orthorhombic cobalt nickel germanide (CoNiGe2) [Pmn21, No. 31], (010) surface plane, 21.3 Å thick layer; PBE; mean distance to the nearest neighbour: 2.351 Å; distance between the film's outermost nuclei: 20.53 Å; shortest distance between two atoms: 2.330 Å
monoclinic lithium zirconium titanium oxide (Li4ZrTiO6) [C2, No. 5]; PBEsol; static dielectric constant: 37.7
(001)-oriented rutile MoO2 surface [P42/mnm, No. 136], 8.0 Å thick layer; SevenNet-l3i5 (machine-learned potential); surface energy: 1.88 J/m²
clausthalite (PbSe), (001) surface plane, 15.4 Å thick layer; r2SCAN; electron affinity: 3.61 eV [experiment: PbSe (Fm-3m): electron affinity = 4.2 eV]
orthorhombic AuCuSn2 intermetallic [Imm2, No. 44], (010) surface plane, 16.0 Å thick layer; LDA (remark: doubtful: it includes the strain energy of another functional's geometry); surface energy: 1.48 J/m²
monoclinic cesium rubidium indium telluride (CsRbIn2Te4) [C2, No. 5], As_Te (site 2 of 2), substituted fraction x = 1/16; r²SCAN+D3(BJ)-ATM; computed widest gap near the Fermi level: 1.150 eV; computed gap between filled and empty levels: 0.504 eV
(0001)-oriented hexagonal close-packed Ni surface, 8.0 Å thick layer; WC; density of states within about 0.2 eV of the Fermi level: 1.913 states/eV per atom; spin polarisation near the Fermi level: -81.91 %; largest spin moment on one atom: 0.692 μB
(100)-oriented tetragonal ZrOS surface [P4/nmm, No. 129], 14.4 Å thick layer; PBEsol0; ionization potential: 6.95 eV
alpha-Zr [P63/mmc, No. 194]; PBEsol; lattice constant a: 3.183 Å; lattice constant c: 5.117 Å [experiment: a = 3.23, c = 5.14 Å (hcp, 298 K)]
rhombohedral SbAsI6 [R3, No. 146], nanosheet, 1L; revPBE+D3(BJ); electron affinity: 3.84 eV
(110)-oriented pyrite-type NiS2 surface [Pa-3, No. 205], 7.8 Å thick layer; r2SCAN; density of states within about 0.2 eV of the Fermi level: 0.672 states/eV per atom
monoclinic scandium aluminum nitride (Sc5Al2N7) [C2/m, No. 12]; MACE-MPA-0 (machine-learned potential); formation energy: -1.68 eV per atom
(11-20)-oriented WC-type NbN surface [P-6m2, No. 187], 5.9 Å thick layer; PBEsol; mean distance to the nearest neighbour: 2.102 Å; distance between the film's outermost nuclei: 4.200 Å; shortest distance between two atoms: 2.042 Å
(001)-oriented beta-SbO2 surface [C2/c, No. 15], 11.7 Å thick layer; PBEsol; work function: 6.35 eV
orthorhombic hafnium tin oxide (HfSnO4) [Cmmm, No. 65], (100) surface plane, 6.8 Å thick layer; HSE06@PBE; electron affinity: 5.52 eV
Zr3Si3N8 [R3], neutral Cu interstitial, 28-atom cell, from the pure elements; PBEsol; formation energy: 3.12 eV
hexagonal molybdenum thallium telluride (Mo3TlTe3) [P63/m, No. 176]; PBE; volume: 27.1 Å³ per atom [experiment: volume = 25.20 Å³/atom (diffraction)]
trigonal MoSeTe [P-3m1, No. 164]; rSCAN (remark: doubtful: it includes the strain energy of another functional's geometry); formation energy: -0.51 eV per atom
(11-20)-oriented rhombohedral Bi2TeSe surface [R-3m, No. 166], 7.0 Å thick layer; PBEsol; density of states within about 0.2 eV of the Fermi level: 0.608 states/eV per atom
Cd2ZnTe3 [P3m1], (11-20) surface, 4.6 Å film; AM05; electron affinity: 3.14 eV
monoclinic yttrium niobium oxide (YNbO4) [P2/c, No. 13], (001) surface plane, 8.0 Å thick layer; PBE; mean distance to the nearest neighbour: 1.946 Å; distance between the film's outermost nuclei: 7.316 Å; shortest distance between two atoms: 1.839 Å
RuCo2, (100) film, about 9 Å thick ({10-12} on the underlying hexagonal axes), with Rh for the outermost Co; PBEsol; work function: 4.82 eV
SiGe [P1], Mg substituting for Si (site 3 of 6), 1 in 12; PBE; lattice constant a: 3.991 Å; lattice constant b: 6.887 Å; lattice constant c: 10.65 Å; mean distance from the doped site to its 4 nearest neighbours: 2.601 Å; change in volume per atom: 2.489 %
(001)-oriented rock-salt SnTe surface [Fm-3m, No. 225], 12.6 Å thick layer; SevenNet-l3i5 (machine-learned potential); surface energy: 0.14 J/m²
tetragonal Ti2TaAl5 intermetallic [P4/mmm, No. 123]; PBEsol; lattice constant a: 3.912 Å; lattice constant c: 8.259 Å
(11-20)-oriented rhombohedral Al2AsBi surface [R3m, No. 160], 8.6 Å thick layer; PBEsol; electron affinity: 3.89 eV
GaAlS3 [Cc], (010) surface, 12.8 Å film; HSE06@PBE; electron affinity: 3.95 eV
Al4Ga2Se3S3, nanosheet; PBE; energy of mixing from Ga2SeS and Al2SeS as such sheets: 0.968 meV/atom
monoclinic Pt2GeSi [P21/m, No. 11]; PBE; density of states within about 0.4 eV of the Fermi level: 0.260 states/eV per atom
monoclinic WMo3S2Te6 [Pm, No. 6]; rev-vdW-DF2; density: 7.628 g/cm³; mean distance to the nearest neighbour: 2.572 Å; lattice constant a: 5.943 Å; lattice constant b: 3.442 Å; lattice constant c: 13.85 Å; β of the conventional cell: 90.02 °
cubic cesium tin lead bromide (Cs4Sn3PbBr12) [Im-3m, No. 229]; r2SCAN; formation energy: -1.50 eV per atom
rhombohedral Hf3S5Se [R3, No. 146], nanosheet, 1L; PBE+D3(BJ); ionization potential: 6.15 eV